Compound & Symmetry & Case & Functional & Remark & Calculated electronic band gap [eV] & lab value \\
\hline
FeBi$_2$LaO$_6$ & #146 & - & PBEsol & - & 1.32 & - \\
AgAl3 & C2/m & -0.8% biaxial strain in the (001) plane & PBEsol & - & 0.00 & - \\
Sc$_3$B$_2$N$_5$ & #139 & - & PBEsol & - & 0.00 & - \\
ZnSiN$_2$ & #156 & +1% strain applied along the [0001] axis & GW (G₀W₀@LDA) & - & 1.98 & - \\
Ga$_2$CdS$_4$ & #227 & - & PBEsol & - & 1.41 & Ga2CdS4 (I-4): band gap 3.44 eV (single crystal, photoelectric measurements) \\
Nb$_3$AsP$_2$ & #43 & - & HSE06 & - & 0.00 & - \\
Ag$_2$O$_3$ & #43 & +2.4% strain applied along the [001] axis & PBE & - & 0.36 & - \\
Mn$_2$Y$_2$O$_7$ & #227 & alternating spin-up and spin-down (001) planes & HSE06 & - & 2.79 & - \\
BN & #187 & - & HSE03 & - & 5.43 & optical gap 6.04 eV (deep-UV cryogenic micro-photoluminescence of the exciton) \\
MnCoPt6 & R-3m & - & PBEsol & - & 0.00 & - \\
Ni3Sb & Fm-3m & on the lattice of Ni3Al & PBE & - & 0.00 & - \\
ScGaN2 & Fd-3m & - & LDA & - & 1.29 & - \\
SiSn & #186 & -1% strain applied along the [1-100] axis & GW (G₀W₀@PBE) & - & 0.59 & - \\
cubic perovskite TiLaO$_3$ & - & 4 GPa & LDA & - & 0.00 & TiLaO3 (orthorhombic perovskite, Pbnm, Pnma) at ambient pressure: band gap 0.2 eV \\
Sn$_2$Lu$_2$O$_7$ & #12 & - & HSE06@PBE & - & 4.40 & - \\
Ba3GaPO7 & P63mc & - & HSE06@PBE & - & 4.89 & - \\
wurtzite HgSe & - & - & PW91 & - & 0.00 & HgSe (F-43m): band gap 0.0 eV (zero-gap material) \\
Nb$_3$Ta$_2$As$_5$ & #12 & 12 GPa & r²SCAN+D3(BJ) & - & 0.00 & - \\
α-GeTe & - & - & HSE06@PBE & - & 0.61 & optical gap 0.8 eV (crystalline, approximate absorption edge, probably Burstein-shifted above the true gap) \\
AlAs & - & +1.5% strain applied along the [111] axis & HSE06@PBE & - & 2.05 & unstrained AlAs (F-43m): band gap 2.16 eV (approximate) \\
Ge & - & 3 GPa & HSE06 & doubtful: the step to a band edge, which was taken from another method's bands, may not hold here & 0.83 & - \\
Ta$_2$NbTi$_2$C$_5$ & #160 & 4.5 GPa & AM05 & - & 0.00 & - \\
GaInP$_2$ & #156 & - & r²SCAN & - & 1.07 & In0.5Ga0.5P (alloy): band gap 1.99 eV (13 K, direct) \\
InAgSr$_2$O$_4$ & #123 & cell parameters taken from Ba$_2$AgInO$_4$ & HSE06@PBE & - & 2.41 & - \\
3C-SiC & #216 & -3% strain applied along the [110] axis & GW (G₀W₀@PBE) & - & 1.91 & unstrained SiC (3C, F-43m): band gap 2.36 eV (approximate) \\
Ti$_3$ZrO$_8$ & #115 & (110) biaxial strain, ε = -3.6% & GW (G₀W₀@PBEsol) & - & 3.53 & - \\
HgK$_4$P$_2$ & #166 & - & PBE0@PBE & - & 2.32 & - \\
Sb4Se3Te3 & - & sheet, +3% biaxial strain in its plane & PBE & doubtful: the gap is so narrow that the bands may be crossed or inverted & 0.11 & - \\
AgO$_4$I & #121 & - & PBEsol+D3(BJ) & - & 0.19 & AgO4I (I41/a): band gap 1.69 eV (direct) \\
Sc$_4$Y$_3$N$_7$ & #160 & - & HSEsol & - & 0.84 & - \\
Co2HfSi2 & I4/mmm & +1.2% biaxial strain in the (001) plane & LDA (VWN) & - & 0.00 & - \\
TiHfPb$_2$O$_6$ & #123 & - & HSE06 & - & 2.84 & - \\